Simulation summary

the study of adsorption in HSE06 (starting from r²SCAN's structures) run on orthorhombic Sr2Sn (Pnma), (100) surface, slab: large finished: ΔE_ads(CO) at the HSE06 level = -0.42 eV
r2SCAN run on Na5Hg2 (C2/c) finished: mean atomic volume = 29.6 Å3/atom
HSE06 run on tetragonal Zr8Ge7WO32 (I-4) finished: computed band-gap energy = 2.11 eV
the study of a defect (r²SCAN, against HSE06's band edges) run on monoclinic Ag2(ClO4)(SCN) (C2/c), interstitial aluminum atom finished: energy of formation of the defect with the Fermi energy at the gap centre, in the growth limit that favours it = 7.79 eV, interstitial E_f at EF = Eg/2 (elemental chemical potential) = 0.48 eV
G0W0 with the Bethe-Salpeter equation (from r²SCAN) run on Au(SO2)(AsF6) (P21/c) finished: computed optical energy gap from BSE on top of G0W0 = 2.66 eV, G0W0-BSE energy of the first direct exciton = 2.68 eV, computed electron–hole binding energy counted in the optical gap E_opt = 2.03 eV
HSE06 run on trigonal Bi4As2Se3 (P-3m1) finished: computed direct band gap = 0.41 eV, computed band gap in the presence of spin-orbit coupling = 0.08 eV
r2SCAN run on cubic RhPtBe2 (Fm-3m) finished: bulk modulus = 234 GPa
r²SCANh run on triclinic SrMg7Zn24O32 (P1) finished: net magnetic moment μ = 0.00 μ_B/atom
r2SCAN run on TaMn3 (Fm-3m), (110) surface finished: workfunction = 4.44 eV
r2SCAN run on hexagonal Cu2AgSn (P63/mmc), (10-12) surface finished: adsorption energy of H2O calculated with the r²SCAN functional = -0.38 eV, adsorption energy of NH3 calculated with the r²SCAN functional = -0.60 eV, E_ads(H2O) − E_ads(NH3) (r2SCAN) = 0.212 eV
r2SCAN run on orthorhombic SrCu3Ga2 (Cmcm), (100) surface finished: non-dissociative NH3 adsorption energy with the r2SCAN functional = -0.74 eV
r2SCAN run on cubic zirconium pyrovanadate (Pa-3) finished: bulk modulus = 77 GPa [lab value: bulk modulus 17 GPa (high-pressure synchrotron X-ray powder diffraction)]